Computed values

NpCo2Ge2 in I4/mmm | hybrid DFT (HSE06) (remark: doubtful: the cells may be in different spin or electronic states, so their differences needn't come from the stated change) | DOS near E_F (about ±0.2 eV) 0.342 states/eV per atom | electron spin polarization in an energy window around E_F 41.41 % | largest local spin magnetic moment μ_spin 3.324 μB
monoclinic PbTiAs2O8 in C2/m, no. 12 | TASK (remark: doubtful) | directional harmonic mean hole mass ⟨1/m_h*⟩⁻¹ 1.296 m0
tetragonal Cu5Zn4Tl in P4/mmm, no. 123 | DFT (r2SCAN) | density ρ 9.544 g cm⁻³ | avg. NN distance r_NN 2.571 Å | unit-cell edge length a 3.044 Å | c lattice constant 14.72 Å | average Tl-site bond length (14 nearest neighbors) 2.997 Å
AuAl in P21/m | rev-vdW-DF2 | DOS near E_F (about ±0.2 eV) 0.236 states/eV per atom
orthorhombic RuAl2 in Cmcm, no. 63 | PBEsol+DMFT | calculated bandgap 0.00 eV [lab value: RuAl2 (Fddd): band gap = 0.3 eV (polycrystal, 95% dense, Arrhenius fit of resistivity above 500 K)]
MnCo2Fe9 in P4/mmm | MEAM (force field) | bulk elastic modulus 185 GPa
Al4As3Sb in R3m | DFT (PBEsol) | mean atomic volume 24.5 Å^3/atom
211 MAX phase Ta2AlC | r²SCAN+rVV10 (remark: doubtful: it includes the strain energy of another functional's geometry) | formation energy from the elements -0.61 eV atom⁻¹
monoclinic ordered ZrS1.5Se0.5 in Pm, no. 6 | revTPSS | directional harmonic mean hole mass ⟨1/m_h*⟩⁻¹ 0.720 m0
Kr in Fm-3m, at 4.5 GPa | rVV10 | mean atomic volume 31.3 Å^3/atom
C26H18N4Ni in Cmc21 | r²SCAN+rVV10 | maximum first-shell C–neighbour separation r_max 1.432 Å
Sb2Se2S in R3m | vdW-DF-cx | formation energy from the elements -0.32 eV atom⁻¹
orthorhombic IrAsTe in Pca2_1, no. 29, uniaxial [010] strain of -1.5% | DFT (PBEsol) | directional harmonic mean hole mass ⟨1/m_h*⟩⁻¹ 0.330 m0 | median energy of optical excitations 3.387 eV | energy difference ΔE with respect to the unstrained lattice 4.127 meV atom⁻¹ | uniaxial stress σ (positive in tension) -4.500 GPa
tetragonal Y2IrZn in P4/mmm, no. 123 | DFT (PBEsol) | bulk elastic modulus 93 GPa
CaIr2In2 in I4/mmm, +1% uniaxial strain along [001] | DFT (PBEsol) | calculated bandgap 0.00 eV
orthorhombic Pt7LiCu4 in Pmm2, no. 25 | rVV10 | DOS near E_F (about ±0.4 eV) 0.708 states/eV per atom